First-principles data

* ZnCdAs4 in F222, 1 + 1 superlattice: r2SCAN meta-GGA V/N 23 A^3/atom
* Rb2SrCaAs2 in P-4m2: HSE06 hybrid DFT V/N 38 A^3/atom
* Mg2Zn2Cd2S4TeSe in Cm, 2 + 2 superlattice: DFT (PBEsol) V/N 24 A^3/atom
* scheelite-type calcium molybdenum oxide in I4_1/a: PET-OMAD-S+D3(BJ) (machine-learned potential) V/N 12 A^3/atom; vs measured: volume = 12.99 Å³/atom (298 K, diffraction)